DFT results

1. BiGaPt2Mn2 (space group R3m), opposite spins on successive (10-10) layers: GGA-PBEsol V/N 19.2 Å3/atom
2. Sn4Cu3Au4Pd (space group C2/m), external pressure of 6 GPa: RPBE near-Fermi-level density of states (DOS, window half-width ≈ 0.4 eV) 0.313 states/eV per atom
3. PdCuNa4F8 (space group P-1), biaxial ε∥ = +1.6%, (100) plane: GGA-PBEsol largest local spin magnetic moment μ_spin 0.696 Bohr magnetons, elastic strain energy 1.240 meV per atom, ⟨σ∥⟩ (tension positive) 0.962 GPa
4. Ti2NbVO8 (space group Pmmm): GGA-PBEsol near-Fermi-level density of states (DOS, window half-width ≈ 0.4 eV) 0.416 states/eV per atom, spin polarisation near the Fermi level 60.45 %, largest local spin magnetic moment μ_spin 1.006 Bohr magnetons
5. CsCl-type ZnAu, biaxial ε∥ = -3.6%, (001) plane: LDA near-Fermi-level density of states (DOS, window half-width ≈ 0.2 eV) 0.232 states/eV per atom, mean Fermi speed 15.18 10⁵ m/s, ⟨σ∥⟩ (tension positive) -0.565 GPa
6. Al6CuNi4Pt (space group Pm), +1% uniaxial deformation along [010]: GGA-PBEsol near-Fermi-level density of states (DOS, window half-width ≈ 0.4 eV) 0.326 states/eV per atom, elastic strain energy 0.341 meV per atom, stress along the uniaxial loading direction (positive for tension) 0.847 GPa
7. MgCdSn2O6 (space group R3), +1% biaxial strain in the (0001) plane: PW91 calculated VBM–CBM gap 1.50 eV
8. YLuO3 (space group P3m1): GGA-PBE harmonic average of the effective mass of holes over crystal directions 0.882 m_e, isotropic shear modulus μ (Hill approximation) 40.68 GPa, Young's modulus (Voigt–Reuss–Hill average) 111.8 GPa, elastic stiffness c11 252.2 GPa, elastic stiffness c12 144.5 GPa
9. MgSnGe2N4 (space group Cm), biaxial ε∥ = +2.4%, (001) plane: GGA-PBEsol (remark: doubtful) harmonic average of the effective mass of holes over crystal directions 1.000 m_e, elastic strain energy 9.398 meV per atom
10. pyrite-type CdSe2: SCAN calculated VBM–CBM gap 1.02 eV
11. YB12 (space group Fm-3m): rSCAN (remark: doubtful) near-Fermi-level density of states (DOS, window half-width ≈ 0.4 eV) 0.072 states/eV per atom
12. gahnite (Al2ZnO4): r²SCAN V/N 9.4 Å3/atom [measured: volume 9.46 Å³/atom (diffraction)]
13. In2CuGeO6 (space group P-6m2): rSCAN (remark: doubtful: it includes the strain energy of another functional's geometry) ΔEf -1.48 eV atom⁻¹
14. Co3NiSi8 (space group Pm-3m), +2.4% uniaxial strain along [001]: WC near-Fermi-level density of states (DOS, window half-width ≈ 0.4 eV) 0.307 states/eV per atom
15. Ga2In2N3As (space group Pm): GGA-PBE a-axis length 5.861 Å, b lattice parameter 3.583 Å, lattice parameter c 6.286 Å, density 6.114 g/cm3, average nearest-neighbour interatomic distance 2.079 Å, β (conventional cell) 90.51 °
16. Al3CuNiIr (space group Cmcm): PET-OMat-S (machine-learned potential) V/N 13.4 Å3/atom
17. KBa3Ru2O9 (space group P63/mmc): MACE-MPA-0 (machine-learned potential) isotropic shear modulus μ (Hill approximation) 29.66 GPa, Young's modulus (Voigt–Reuss–Hill average) 76.63 GPa, elastic stiffness c11 106.3 GPa, elastic stiffness c12 48.10 GPa, elastic stiffness c13 34.22 GPa, elastic stiffness c33 107.0 GPa
18. gray antimony (Sb), shear strain of +4.5% between the [0001] and [1-100] directions: GGA-PBEsol (remark: without LO-TO splitting) ω_max(Γ) 134 cm^-1 [measured: unstrained Sb (rhombohedral beta-phase (grey arsenic type), R-3m): highest zone-centre phonon 149.2 cm⁻¹ (Raman spectroscopy)]
19. TaSiC2 (space group P3m1), ordered P3m1 structure with 25% unlike-atom pairs: r²SCAN calculated VBM–CBM gap 0.00 eV
20. B2 MnNi (space group Pm-3m): GGA-PBE (remark: not the ground state) total magnetic moment per atom 0.00 μB per atom
21. Ti2CoMgO6 (space group R3): HSEsol calculated VBM–CBM gap 3.68 eV
22. Cu2AgIn (space group F-43m): PET-OMat-S (machine-learned potential) elastic stiffness c11 93.42 GPa, elastic stiffness c12 97.16 GPa, elastic stiffness c44 39.34 GPa
23. Ga2La (space group P6/mmm): GGA-PBEsol near-Fermi-level density of states (DOS, window half-width ≈ 0.2 eV) 0.551 states/eV per atom, mean Fermi speed 4.583 10⁵ m/s, direction-averaged Drude plasma frequency 3.936 eV, intraband plasma energy for polarisation parallel to the basal plane 4.186 eV, c-axis Drude plasma frequency 3.382 eV, directionally averaged resistivity–mean free path product 16.89 10⁻¹⁶ Ω m²
24. CaI2 (space group Pnnm), +1.6% strain along the [010] axis, no transverse cell relaxation: r²SCAN calculated VBM–CBM gap 3.97 eV [measured: unstrained CaI2 (P-3m1): band gap 6.0 eV]